{"formula": "Zr4RuPt3Si4", "sg": "Pm", "case": "+1% uniaxial strain along [010]", "xc": "DFT-PBE", "lattice parameter a [angstrom]": 6.618, "b [angstrom]": 3.973, "unit-cell parameter c [angstrom]": 7.536, "theoretical density [g/cm3]": 9.751, "avg. NN distance r_NN [angstrom]": 2.577, "shortest Ru–neighbor distance in the first coordination shell [angstrom]": 2.431}
{"formula": "ordered Sn₀.₂₅Ge₀.₇₅", "sg": "No. 156", "case": "uniaxially strained by +1.2% along [0001]", "xc": "DFT-PBEsol", "lattice parameter a [angstrom]": 4.160, "unit-cell parameter c [angstrom]": 13.83, "theoretical density [g/cm3]": 5.393, "avg. NN distance r_NN [angstrom]": 2.534, "shortest Ge–neighbor distance in the first coordination shell [angstrom]": 2.482, "maximum first-shell Ge–neighbour separation r_max [angstrom]": 2.680}
{"formula": "Ba2Ti2Fe2As4O", "sg": "I4/mmm", "xc": "DFT-PBE", "remark": "doubtful", "lattice parameter a [angstrom]": 4.034, "unit-cell parameter c [angstrom]": 27.00, "theoretical density [g/cm3]": 6.030, "avg. NN distance r_NN [angstrom]": 2.505, "shortest O–neighbor distance in the first coordination shell [angstrom]": 2.017, "maximum first-shell O–neighbour separation r_max [angstrom]": 2.017, "expt.": "a = 4.028, c = 27.344 Å (298 K, diffraction)"}
{"formula": "PtSeTe", "sg": "No. 156", "case": "uniaxially strained by -2.4% along [112̄0]", "xc": "DFT-PBEsol", "lattice parameter a [angstrom]": 3.914, "unit-cell parameter c [angstrom]": 4.996, "theoretical density [g/cm3]": 10.23, "avg. NN distance r_NN [angstrom]": 2.586, "shortest Te–neighbor distance in the first coordination shell [angstrom]": 2.636, "maximum first-shell Te–neighbour separation r_max [angstrom]": 2.650}